Pd3IrSc2Si4 in P-4m2
functional: r²SCAN
length of lattice vector a: 3.903 Å
c-axis lattice parameter: 10.45 Å

Mo3Cr2N5 in P-6m2
functional: r²SCAN
length of lattice vector a: 2.796 Å
c-axis lattice parameter: 13.70 Å

AlTi3B4 in Pmmm
functional: r²SCAN
length of lattice vector a: 3.031 Å
lattice parameter b: 3.291 Å
c-axis lattice parameter: 8.222 Å

TlLa2NaSe4 in P2/m
functional: GGA-PBEsol
length of lattice vector a: 7.538 Å
lattice parameter b: 4.349 Å
c-axis lattice parameter: 7.661 Å
ρ_calc: 5.750 g/cm3
⟨d_NN⟩: 3.036 Å
cell angle beta (conventional cell): 109.3 °

ZnPd2Mg6 in P-3m1
functional: r²SCAN
length of lattice vector a: 4.625 Å
c-axis lattice parameter: 8.632 Å
ρ_calc: 4.404 g/cm3
⟨d_NN⟩: 2.717 Å
shortest interatomic distance d_min: 2.641 Å

Sc2Ru4GaAl in P4/mmm, Sn substituting for Ga, 1 in 4
functional: r²SCAN
length of lattice vector a: 4.390 Å
c-axis lattice parameter: 6.212 Å
⟨d_NN⟩ (dopant site, 8-fold coordination): 2.737 Å
relative change in volume per atom: 1.347 %

Ge2BiInTe5 in P3m1, Zn substitutional on In, substitution level 1/4
functional: r2SCAN+rVV10
length of lattice vector a: 4.220 Å
c-axis lattice parameter: 17.59 Å
⟨d_NN⟩ (dopant site, 6-fold coordination): 3.048 Å
relative change in volume per atom: -0.208 %

SnIn3Pt2Ca2 in Cm
functional: r²SCAN
length of lattice vector a: 10.66 Å
lattice parameter b: 4.437 Å
c-axis lattice parameter: 7.660 Å
cell angle beta (conventional cell): 90.36 °

W2GeSi3 in P21/m, As substituting for Ge, 1 in 4
functional: r²SCAN
length of lattice vector a: 4.567 Å
lattice parameter b: 4.585 Å
c-axis lattice parameter: 7.941 Å
⟨d_NN⟩ (dopant site, 10-fold coordination): 2.665 Å
relative change in volume per atom: 0.303 %

CoHf3Si3 in C2/m, Sb substitutional on Si (next to 3 Co, 5 Hf and 1 Si), doped with 16.7% antimony
functional: r²SCAN
length of lattice vector a: 9.759 Å
lattice parameter b: 3.849 Å
c-axis lattice parameter: 13.06 Å
⟨d_NN⟩ (dopant site, 9-fold coordination): 2.771 Å
relative change in volume per atom: 4.662 %

AlSiO3, (10-10) film, about 8 Å thick (on the ordered crystal's own axes)
functional: GGA-PBEsol
length of lattice vector a: 4.727 Å
lattice parameter b: 5.588 Å
⟨d_NN⟩: 1.701 Å
vertical distance between the top and bottom atoms: 6.881 Å

aluminum antimonide in F-43m, W substitutional on Al, substitution level 1/27
functional: r²SCAN
length of lattice vector a: 6.180 Å
⟨d_NN⟩ (dopant site, 4-fold coordination): 2.653 Å
relative change in volume per atom: 0.126 %

ScSbO4 in P2_1/c
functional: HSE
length of lattice vector a: 5.695 Å
lattice parameter b: 4.726 Å
c-axis lattice parameter: 5.644 Å

Hf2Te3 in R-3, Br substituting for Te, 1 in 18
functional: r²SCAN
length of lattice vector a: 6.985 Å
c-axis lattice parameter: 19.79 Å
⟨d_NN⟩ (dopant site, 4-fold coordination): 2.943 Å
relative change in volume per atom: -0.627 %

CrNa3Cl6 in P-31c
functional: r²SCAN
length of lattice vector a: 6.798 Å
c-axis lattice parameter: 12.04 Å

Al3AgCo in P3m1, Si substitutional on Al (9-fold site), substitution level 1/27
functional: GGA-PBEsol
length of lattice vector a: 4.126 Å
c-axis lattice parameter: 5.106 Å
⟨d_NN⟩ (dopant site, 9-fold coordination): 2.565 Å
relative change in volume per atom: -0.394 %

WLiFrO4 in I-4
functional: r²SCAN
length of lattice vector a: 5.979 Å
c-axis lattice parameter: 8.371 Å

strontium hydride fluoride in P4/nmm, O substitutional on F, substitution level 1/8
functional: r²SCAN
length of lattice vector a: 4.131 Å
c-axis lattice parameter: 5.885 Å
⟨d_NN⟩ (dopant site, 4-fold coordination): 2.376 Å
relative change in volume per atom: 1.577 %

TaYN2O in Pmc2_1
functional: HSE
length of lattice vector a: 3.655 Å
lattice parameter b: 6.137 Å
c-axis lattice parameter: 5.777 Å
ρ_calc: 8.044 g/cm3
⟨d_NN⟩: 2.022 Å
shortest interatomic distance d_min: 1.897 Å

Ni3In7 in Im-3m, Pb substituting for In (4-fold site), 1 in 28
functional: r²SCAN
length of lattice vector a: 9.196 Å
⟨d_NN⟩ (dopant site, 4-fold coordination): 2.677 Å
relative change in volume per atom: 0.461 %

Ni6ZrSi4 in P-6m2
functional: r²SCAN
length of lattice vector a: 6.522 Å
c-axis lattice parameter: 3.592 Å

Pd2AuGa2 in P4/mbm, Cu substituting for Au, 1 in 6
functional: r²SCAN
length of lattice vector a: 7.130 Å
c-axis lattice parameter: 3.004 Å
⟨d_NN⟩ (dopant site, 14-fold coordination): 2.929 Å
relative change in volume per atom: -0.651 %

TiTa4C5 in R-3m, Si substitutional on C (site 2 of 3), substitution level 1/20
functional: r²SCAN
length of lattice vector a: 3.168 Å
c-axis lattice parameter: 38.71 Å
⟨d_NN⟩ (dopant site, 6-fold coordination): 2.409 Å
relative change in volume per atom: 2.586 %

inverse perovskite SnCa3O
functional: r²SCAN
length of lattice vector a: 4.818 Å
measured: a = 4.83 Å (cubic antiperovskite)